First-principles data

Compound & Space group & System & experimental value & Theory & Volume [Å³/atom] \\
\hline
ordered Ga$_{0.25}$Al$_{0.75}$N & #115 & - & - & PBEsol & 10.7 \\
B2AsN & P-4m2 & - & - & PBEsol & 9.5 \\
ordered Mg$_{0.5}$Zn$_{0.5}$Se & #166 & -1% biaxial strain in the (0001) plane & - & PBE & 19.9 \\
wurtzite zinc oxide & - & +2.25% uniaxial strain along [0001] & unstrained ZnO (P63mc): volume = 11.90 Å³/atom (293 K, diffraction) & PBEsol & 11.9 \\
PtCuIrRu & #99 & - & - & PBEsol & 13.5 \\
Ga$_3$P$_2$As & #119 & - & - & PET-OMAD-S (machine-learned potential) & 20.9 \\
PtZrGe & #216 & at 3 GPa & PtZrGe (Pnma) at ambient pressure: volume = 16.91 Å³/atom (295 K, diffraction) & LDA & 18.4 \\
γ-titanium aluminide & #123 & - & - & LDA & 15.3 \\
ordered Ge$_{0.25}$Si$_{0.75}$ & #42 & +2% uniaxial strain along [100] & - & PBEsol & 22.0 \\
fluorite-type NbH2 & Fm-3m & - & volume = 7.92 Å³/atom (diffraction) & PBEsol & 7.7 \\
tetragonal thallium indium diselenide & - & - & volume = 27.90 Å³/atom (diffraction) & LDA & 26.4 \\
SnPbBeSe$_3$ & #156 & - & - & PBEsol & 24.8 \\